r²SCAN gives CoReF6 [R-3] a volume per atom of 12.8 Å3/atom.
r²SCAN predicts that PdTiF6 [R-3] has a formation energy of -2.83 eV atom⁻¹.
PBEsol, harmonic gives tetragonal TlInTe2 [I4/mcm] (element: Tl) a minimum PBEsol ω_opt at Γ (< 0 if imaginary) of 23 cm⁻¹, a highest zone-centre vibrational frequency in PBEsol neglecting LO–TO splitting of 182 cm⁻¹, a lowest cell-doubling zone-boundary phonon frequency from PBEsol (imaginary frequencies given as negative) of 17 cm⁻¹, a largest imaginary phonon frequency from PBEsol (shown as negative, 0 if none) of 0 cm⁻¹, a maximum phonon frequency (PBEsol) of 182 cm⁻¹ and an average phonon frequency (PBEsol) of 80 cm⁻¹.
r2SCAN+U predicts that NiCoF6 [P21/c] has a formation energy of -1.97 eV atom⁻¹.
r2SCAN+rVV10 gives Sr2YS3 [Immm] a volume per atom of 24.6 Å3/atom.
r²SCAN gives Tl5Zn2F13 [Cmmm] a net magnetization of 0.00 μB per atom.
HSE predicts that K2Ba2Te2O9 [P-3m1] has a theoretical energy band gap of 1.08 eV.
GGA-PBE predicts that TaMnGe [P-62m] has a formation energy of -0.29 eV atom⁻¹.
r2SCAN+rVV10 gives Cs2AuScBr6 [I4/mmm] a formation energy of -1.61 eV atom⁻¹.
HSE predicts that cubic perovskite RbSnBr3 [Pm-3m] has a theoretical energy band gap of 0.64 eV.
HSE gives NaLaScNbO6 [C2/m] a theoretical energy band gap of 4.67 eV.
HSE gives TlNO3 [Pnma] a theoretical direct gap E_g^dir of 4.88 eV.
r2SCAN+rVV10 gives BaO2·2H2O [Cmm2] a theoretical energy band gap of 3.92 eV.
r2SCAN+U gives CoO2 [I-42d] a mass density of 2.64 g/cm³ and an energy above the lowest-energy combination of other phases of 382 meV atom⁻¹.
PBE+U gives CuCo3Ru4O12 [Im-3] a mass density of 6.64 g/cm³ and a Fermi-level density of states of 0.35 per eV per atom.
r²SCAN gives BeB4C2N2 [P1] a net magnetization of 0.00 μB per atom.
r2SCAN+rVV10 predicts that BaAg4Te3 [Cmcm] has a formation energy of -0.57 eV atom⁻¹.
HSE predicts that C3N4 [P1] has a theoretical energy band gap of 2.76 eV.
PBE0 predicts that BaCa(CO3)2 [P321] has a theoretical energy band gap of 6.91 eV.
GGA-PBE predicts that KMnF4 [R-3] has a mass density of 2.87 g/cm³ and an atomization energy per atom of 4.19 eV atom⁻¹.
r²SCAN gives La2MoO6 [I-42m] a mass density of 5.23 g/cm³, an energy above the lowest-energy combination of other phases of 84 meV atom⁻¹ and an atomization energy per atom of 6.49 eV atom⁻¹.
r²SCAN predicts that ZrNbN [P4/nmm] has a mass density of 7.58 g/cm³, an atomization energy per atom of 6.90 eV atom⁻¹ and a Fermi-level density of states of 0.46 per eV per atom.
the Hubbard-I limit (on PBEsol, with multiplets scaled to measurement) gives EuMg2NbN4 [Fmm2] a CT energy (filled bands → 4f) of 1.9 eV and a lanthanide valence in the Hubbard-I approximation of 3.
r²SCAN predicts that Tl2Co3O3(SO4)2 [P321] has a volume per atom of 16.0 Å3/atom.